Simulation summary

formula; symmetry; system; functional; remark; result; expt.
At1 Cu1 O2 Sr2; R-3m; nickel substitutional on copper (NiCu), sublattice concentration 1/4; PBEsol+U+SOC; doubtful; calculated largest energy gap near the Fermi level 1.263 eV; -
CaP2N4; Cc; neutral N vacancy (site 2 of 4), 28-atom cell; DD-RSH-CAM; doubtful; calculated largest energy gap near the Fermi level 2.399 eV; -
germanium diselenide (GeSe2); C2/m; phosphorus substitutional on selenium (PSe), sublattice concentration 1/24; GW (G0W0 from r²SCAN); -; "calculated largest energy gap near the Fermi level 1.568 eV; calculated HOMO-LUMO energy gap ΔEHL 1.568 eV"; undoped GeSe2 (amorphous): optical gap 2.24 eV (298 K, approximate)
O5 Ti2 V1; C2/c; lead substitutional on titanium (Pb_Ti), sublattice concentration 1/8; HSE06; -; "calculated largest energy gap near the Fermi level 0.791 eV; calculated HOMO-LUMO energy gap ΔEHL 0.791 eV; total magnetic moment per cell 10 μ_B; largest local spin magnetic moment μ_spin 2.082 μ_B"; -
Y2C3N6; C2/m; Er substituting for Y, 25% Er; r2SCAN; doubtful; calculated largest energy gap near the Fermi level 1.648 eV; -
Cl6 K1 Na2 Sb1; R3; -; TPSSh; -; "calculated largest energy gap near the Fermi level 4.434 eV; calculated HOMO-LUMO energy gap ΔEHL 4.434 eV"; -
hexagonal magnesium boron nitride; -; titanium substitutional on magnesium (TiMg) (3-fold site), sublattice concentration 1/24; HSE06; doubtful: the moment doesn't fit the electron count, so bands are partly filled on this k-mesh; "calculated largest energy gap near the Fermi level 1.014 eV; calculated HOMO-LUMO energy gap ΔEHL 0.000 eV; total magnetic moment per cell 1 μ_B; largest local spin magnetic moment μ_spin 0.818 μ_B"; -
Cl2 I1 Na1; R-3m; -; DD-r²SCANH; -; "calculated largest energy gap near the Fermi level 3.710 eV; calculated HOMO-LUMO energy gap ΔEHL 3.710 eV"; -
tin disulfide (SnS2); I4_1/amd; arsenic substitutional on tin (AsSn), sublattice concentration 1/8; r2SCAN; -; "calculated largest energy gap near the Fermi level 0.358 eV; calculated HOMO-LUMO energy gap ΔEHL 0.000 eV"; undoped SnS2 (P-3m1): band gap 2.2 eV (298 K, direct)
Gd1 S2 Tl1; R-3m; neutral copper at an interstitial site (Cu_i), simulation box of 28 atoms; HSE06; -; "calculated largest energy gap near the Fermi level 1.711 eV; calculated HOMO-LUMO energy gap ΔEHL 0.000 eV; total magnetic moment per cell 50 μ_B; largest local spin magnetic moment μ_spin 6.903 μ_B"; -
hexagonal perovskite barium nickelate; -; lead substitutional on nickel (PbNi), sublattice concentration 1/6; HSE06; -; "calculated largest energy gap near the Fermi level 3.365 eV; calculated HOMO-LUMO energy gap ΔEHL 3.365 eV"; -
CaCl2; Pbcn; Na substituting for Ca, 1 in 8; r²SCANh; doubtful: this method may have relaxed the cell to another structure than the given one; "calculated largest energy gap near the Fermi level 5.350 eV; calculated HOMO-LUMO energy gap ΔEHL 1.486 eV; largest local spin magnetic moment μ_spin 0.448 μ_B"; undoped CaCl2 (Pnnm): band gap 10.5 eV (single crystal, XPS and quantum yield)
clinoenstatite-type magnesium metagermanate; -; gallium substitutional on magnesium (GaMg) (site 1 of 2), sublattice concentration 1/8; PBEsol; -; "calculated largest energy gap near the Fermi level 2.294 eV; calculated HOMO-LUMO energy gap ΔEHL 0.000 eV"; undoped MgGeO3 (Pbca): optical gap 5.68 eV (polycrystal, 295 K, diffuse reflectance)
Al1 As6 Ga6 P1; R3m; neutral copper at an interstitial site (Cu_i), simulation box of 42 atoms; HISS; -; "calculated largest energy gap near the Fermi level 1.430 eV; calculated HOMO-LUMO energy gap ΔEHL 0.000 eV"; -
Br1 F2 Rb1; P6_3/mmc; tellurium substitutional on bromine (TeBr), sublattice concentration 1/8; HSE06; -; "calculated largest energy gap near the Fermi level 1.687 eV; total magnetic moment per cell 1 μ_B; largest local spin magnetic moment μ_spin 0.605 μ_B"; -
Co1 K2 N6 Na1 O12; Fm-3; neutral sodium antisite on the potassium site (NaK), simulation box of 44 atoms; HSE06; -; "calculated largest energy gap near the Fermi level 4.416 eV; calculated HOMO-LUMO energy gap ΔEHL 4.416 eV"; -